DFT results

| Formula | Space group | Case | Theory | Remark | Result | measured |
|---|---|---|---|---|---|---|
| cubic RhPtGe | F$\bar{4}$3m, cubic | - | r2SCAN | without LO-TO splitting | top optical phonon 242 cm-1 | - |
| In6GaSb7 | R3m | - | BEEF-vdW | - | calculated band gap 0.00 eV | - |
| rock-salt CaO | Fm-3m | -1% biaxial strain in the (110) plane | BLYP+D3 | without LO-TO splitting | top optical phonon 307 cm-1 | unstrained CaO (Fm-3m): highest zone-centre phonon = 311 cm⁻¹ |
| tetragonal InAl$_{2}$PAs$_{2}$ | I$\bar{4}$m2, tetragonal | - | HSE06@PBE | - | calculated smallest direct gap 1.972 eV | - |
| layered antiperovskite Li7O2Br3 | I4/mmm | - | PBEsol | without LO-TO splitting | top optical phonon 580 cm-1 | - |
| orthorhombic Li$_{2}$GeO$_{3}$ | P2$_{1}$2$_{1}$2$_{1}$, orthorhombic | - | SevenNet-0 (machine-learned potential) | - | shear modulus (Hill average) 27.47 GPa; Young's modulus (Hill average) 72.21 GPa; highest zone-centre vibration of the computed cell 806.5 cm⁻¹; Poisson's ratio (Hill average) 0.314; longitudinal speed of sound in a polycrystal 5.609 km/s; transverse speed of sound in a polycrystal 2.919 km/s | - |
| MgCdSe2 | P-4m2 | -3.6% biaxial strain in the (001) plane, other dimensions held | HSE06 | - | calculated smallest direct gap 2.692 eV | - |
| orthorhombic Zn$_{2}$Cd$_{3}$S$_{2}$Te$_{3}$ | Imm2, orthorhombic | - | PET-MAD-S 1.6 (machine-learned potential) | - | transverse speed of sound in a polycrystal 1.838 km/s; elastic Debye temperature 201.4 K | - |
| orthorhombic WNi$_{2}$ | Immm, orthorhombic | (001) plane strained biaxially by +2% | r²SCAN+rVV10 | - | density of states within about 0.2 eV of the Fermi level 0.575 states/eV per atom; mean Fermi velocity 4.428 10⁵ m/s; energy relative to the unstrained cell 15.56 meV/atom; mean in-plane stress, positive in tension 10.12 GPa | - |
| monoclinic Ba$_{2}$La$_{2}$O$_{2}$S$_{3}$ | C2/m, monoclinic | - | PBEsol | doubtful: it relaxed to a cell whose proportions differ from the given one's by over 8% | volume 25.1 Å³/atom | - |
| cubic Fr$_{3}$CsAt$_{4}$ | Im$\bar{3}$m, cubic | - | r²SCANh | - | volume 54.1 Å³/atom | - |
| trigonal Sc$_{2}$Zr$_{3}$N$_{4}$ | P$\bar{3}$m1, trigonal | - | WC | - | energy of formation -2.06 eV/atom | - |
| cubic ordered Ta$_{0.5}$Nb$_{0.5}$ | Fd$\bar{3}$m, cubic | - | PBEsol | - | energy of formation 0.00 eV/atom | - |
| orthorhombic Ti$_{2}$Nb$_{2}$CN$_{3}$ | Imm2, orthorhombic | - | r2SCAN | - | density of states within about 0.2 eV of the Fermi level 0.392 states/eV per atom | - |
| trigonal Mg$_{2}$Ga$_{2}$Se$_{3}$Te$_{2}$ | P$\bar{3}$m1, trigonal | - | PET-OMAD-S+D3(BJ) (machine-learned potential) | - | shear modulus (Hill average) 23.26 GPa; Young's modulus (Hill average) 59.70 GPa; elastic constant C11 83.33 GPa; elastic constant C12 35.19 GPa; elastic constant C13 23.35 GPa; elastic constant C33 84.03 GPa | - |
| monoclinic ordered Rb$_{0.75}$K$_{0.25}$I$_{2}$ | Cm, monoclinic | - | r2SCAN | - | volume 50.9 Å³/atom | - |
| trigonal Zr$_{3}$Nb$_{2}$WN$_{6}$ | P3m1, trigonal | - | PBEsol | without LO-TO splitting | top optical phonon 648 cm-1 | - |
| trigonal CsTlZrF$_{6}$ | P312, trigonal | - | r2SCAN | doubtful | hole mass (harmonic mean over directions) 6.042 m_e | - |
| RhCuTe4 | P2/m | -1.6% uniaxial strain along [100] | HSEsol | - | calculated band gap 0.00 eV | - |
| trigonal Li$_{3}$YAs$_{2}$ | P$\bar{3}$m1, trigonal | - | mBEEF | - | hole mass (harmonic mean over directions) 0.285 m_e | - |
| monoclinic Ba$_{4}$FeCuO$_{6}$ | C2/m, monoclinic | - | HSE06 | - | calculated band gap 2.71 eV | - |
| CsCdTlCl6 | P312 | -0.75% biaxial strain in the (0001) plane | optB88-vdW | - | calculated smallest direct gap 2.425 eV | - |
| tetragonal ordered Cd$_{0.4}$Zn$_{0.6}$Se | I$\bar{4}$m2, tetragonal | - | HSE06 | - | calculated band gap 1.90 eV | - |
| tetragonal Rh$_{2}$ZnIn | P4/mmm, tetragonal | - | PBEsol | - | energy of formation -0.43 eV/atom | - |